MgHgSe₂ [No. 160], ε_biax = +1.6% in the (0001) plane by DFT-PBE -> lattice parameter a 4.421 Å, unit cell dimension c 20.79 Å, mass density 5.419 g/cm3, average nearest-neighbor distance 2.643 Å, minimum first-shell distance around Se 2.609 Å, longest Se bond length in the first coordination shell 2.718 Å
tantalum(V) oxide [No. 139] by DFT-PBEsol -> lattice parameter a 5.250 Å, unit cell dimension c 9.580 Å, mass density 5.559 g/cm3, average nearest-neighbor distance 1.908 Å, minimum first-shell distance around Ta 1.887 Å, longest Ta bond length in the first coordination shell 1.924 Å; vs experiment: Ta2O5 (phase not stated): density = 8.2 g/cm³ (given as specific gravity)
SnGe₂SeTe₂ [No. 8] by DFT-PBE -> lattice parameter a 14.20 Å, lattice parameter b 4.244 Å, unit cell dimension c 6.100 Å, mass density 5.865 g/cm3, average nearest-neighbor distance 2.822 Å, lattice angle β of the conventional cell 112.9 °
LiAg₂MnO₃ [No. 136] by PBE+U -> lattice parameter a 9.576 Å, unit cell dimension c 4.217 Å
Cd₄Te₃Se [No. 215] by DFT-PBEsol -> lattice parameter a 6.393 Å, mass density 5.793 g/cm3, average nearest-neighbor distance 2.720 Å, minimum first-shell distance around Cd 2.672 Å, longest Cd bond length in the first coordination shell 2.802 Å
Ho2Pt7NiSi [Amm2] by DFT-PBE -> lattice parameter a 4.227 Å, lattice parameter b 17.23 Å, unit cell dimension c 5.418 Å
Y₄PTe₃ [No. 221] by DFT-PBE -> lattice parameter a 6.053 Å, mass density 5.760 g/cm3, average nearest-neighbor distance 3.027 Å
GeSb₂S₂Te₂ [No. 8], P = 1 GPa by DFT (r2SCAN) -> lattice parameter a 13.15 Å, lattice parameter b 5.808 Å, unit cell dimension c 11.81 Å, mass density 5.149 g/cm3, average nearest-neighbor distance 2.561 Å, minimum first-shell distance around S 2.329 Å
Co₂NiCu [No. 8] by DFT (LDA) -> lattice parameter a 8.916 Å, lattice parameter b 2.433 Å, unit cell dimension c 4.247 Å, mass density 9.725 g/cm3, average nearest-neighbor distance 2.394 Å, lattice angle β of the conventional cell 117.1 °
Fe2BSb [P21], +1.5% biaxial strain in the (001) plane by DFT-PBE -> lattice parameter a 4.138 Å, lattice parameter b 5.100 Å, unit cell dimension c 5.380 Å, mass density 7.168 g/cm3, average nearest-neighbor distance 2.169 Å, minimum first-shell distance around Fe 1.976 Å
europium titanium oxide [No. 221] by DFT-PBEsol -> lattice parameter a 3.879 Å, mass density 7.053 g/cm3, average nearest-neighbor distance 2.100 Å, minimum first-shell distance around Eu 2.743 Å, longest Eu bond length in the first coordination shell 2.743 Å; vs experiment: a = 3.89 Å (cubic perovskite), density = 6.952 g/cm³ (perovskite type, X-ray cell volume)
ScInO3 [P63/mmc], at 9 GPa by DFT-PBE -> lattice parameter a 3.472 Å, unit cell dimension c 12.10 Å, mass density 5.461 g/cm3, average nearest-neighbor distance 2.094 Å, average nearest-neighbor distance at the 5-coordinate In site 2.056 Å
K₂NiO₂ [No. 139], ε_biax = -3.6% in the (001) plane by DFT-PBEsol -> lattice parameter a 3.777 Å, unit cell dimension c 12.88 Å, mass density 3.053 g/cm3, average nearest-neighbor distance 2.087 Å, minimum first-shell distance around K 2.688 Å, longest K bond length in the first coordination shell 2.763 Å; vs experiment: unstrained K2NiO2 (I4/mmm): a = 3.953, c = 12.838 Å (diffraction)
SnSi₃ [No. 160], uniaxially strained by +1.5% along [0001] by DFT-PBEsol -> lattice parameter a 4.022 Å, unit cell dimension c 20.16 Å, mass density 3.581 g/cm3, average nearest-neighbor distance 2.421 Å, minimum first-shell distance around Si 2.359 Å, longest Si bond length in the first coordination shell 2.619 Å
CuAu-type GaInP₂, ε_biax = +1.6% in the (001) plane by DFT-PBEsol -> lattice parameter a 4.052 Å, unit cell dimension c 5.598 Å, mass density 4.453 g/cm3, average nearest-neighbor distance 2.431 Å, minimum first-shell distance around P 2.397 Å, longest P bond length in the first coordination shell 2.532 Å
Pb₃SnTe₄ [No. 123] by DFT-PBE -> lattice parameter a 4.614 Å, unit cell dimension c 13.09 Å, mass density 7.453 g/cm3, average nearest-neighbor distance 3.249 Å, minimum first-shell distance around Sn 3.228 Å, longest Sn bond length in the first coordination shell 3.263 Å
Na4SeSO8 [F222] by DFT (r2SCAN) -> lattice parameter a 5.986 Å, lattice parameter b 9.914 Å, unit cell dimension c 12.41 Å, mass density 2.984 g/cm3, average nearest-neighbor distance 1.783 Å, minimum first-shell distance around Na 2.289 Å
SnSi₃O₈ [No. 5], uniaxially strained by +3% along [010] by DFT-PBEsol -> lattice parameter a 7.223 Å, lattice parameter b 7.391 Å, unit cell dimension c 7.239 Å, mass density 2.844 g/cm3, average nearest-neighbor distance 1.651 Å, minimum first-shell distance around O 1.617 Å
WMoB4 [P-3m1], +1.2% biaxial strain in the (0001) plane by DFT-PBEsol -> lattice parameter a 3.038 Å, unit cell dimension c 27.68 Å, mass density 9.699 g/cm3, average nearest-neighbor distance 1.946 Å, minimum first-shell distance around B 1.754 Å, longest B bond length in the first coordination shell 1.873 Å
Ga₂B₃N₃As₂ [No. 8] by DFT-PBE -> lattice parameter a 10.03 Å, lattice parameter b 3.224 Å, unit cell dimension c 7.747 Å, mass density 5.357 g/cm3, average nearest-neighbor distance 1.749 Å, lattice angle β of the conventional cell 115.8 °
Ta₃WC₂N₂ [No. 8], ε_biax = +2.4% in the (100) plane by DFT-PBE -> lattice parameter a 12.58 Å, lattice parameter b 3.042 Å, unit cell dimension c 5.272 Å, mass density 14.10 g/cm3, average nearest-neighbor distance 2.243 Å, minimum first-shell distance around C 2.222 Å
ReSSe [No. 186], P = 1 GPa by r²SCAN+D3(BJ) -> lattice parameter a 3.197 Å, unit cell dimension c 12.41 Å, mass density 8.988 g/cm3, average nearest-neighbor distance 2.426 Å
Pb₃SnRu₂O₉ [No. 123] by DFT-PBEsol -> lattice parameter a 3.987 Å, unit cell dimension c 11.94 Å, mass density 9.505 g/cm3, average nearest-neighbor distance 2.132 Å, minimum first-shell distance around Ru 1.929 Å, longest Ru bond length in the first coordination shell 1.993 Å
ScInN2 [C2/m] by DFT-PBEsol -> lattice parameter a 10.70 Å, lattice parameter b 3.236 Å, unit cell dimension c 5.573 Å, mass density 6.546 g/cm3, average nearest-neighbor distance 2.255 Å, lattice angle β of the conventional cell 99.21 °